DFT results

| formula | space group | system | functional | result | experiment |
|---|---|---|---|---|---|
| Sr2Cu3Al6 | P31m | - | DFT (r2SCAN) | cell length a 7.782 Å; cell length c 4.178 Å | - |
| η-carbide Cr3Nb3C | - | tungsten at the niobium position, 1 of 12 replaced | DFT (r2SCAN) | cell length a 11.47 Å; mean dopant-site bond length (CN = 2) 2.126 Å; per-atom volume change ΔV/V0 -0.750 % | - |
| Hf5Ge3 | P63/mcm | tantalum at the hafnium position (15-fold site), 1 of 20 replaced | DFT (r2SCAN) | cell length a 7.950 Å; cell length c 5.521 Å; mean dopant-site bond length (CN = 15) 3.182 Å; per-atom volume change ΔV/V0 -0.661 % | - |
| L12 Pt3Cr | - | - | DFT (PBEsol) | cell length a 3.862 Å; density 18.38 g/cc; average distance from each atom to its closest neighbor 2.731 Å; minimum distance between any two atoms 2.731 Å | a = 3.873 Å (diffraction) |
| Pb2CaBr6 | - | freestanding sheet | hybrid DFT (HSE06) | cell length a 4.403 Å; lattice parameter b 23.05 Å; distance between the outermost atomic planes 3.284 Å | - |
| SnGe11 | P31m | - | DFT (r2SCAN) | cell length a 7.016 Å; cell length c 6.685 Å | - |
| CoIrRu | I4mm | - | DFT (r2SCAN) | cell length a 2.674 Å; cell length c 10.84 Å | - |
| Cu5CsSe3 | Pmma | - | DFT (r2SCAN) | cell length a 10.07 Å; lattice parameter b 4.044 Å; cell length c 9.114 Å; density 6.154 g/cc; average distance from each atom to its closest neighbor 2.532 Å; minimum distance between any two atoms 2.360 Å | a = 9.991, b = 4.098, c = 9.007 Å (300 K, diffraction, on the paper's own axes) |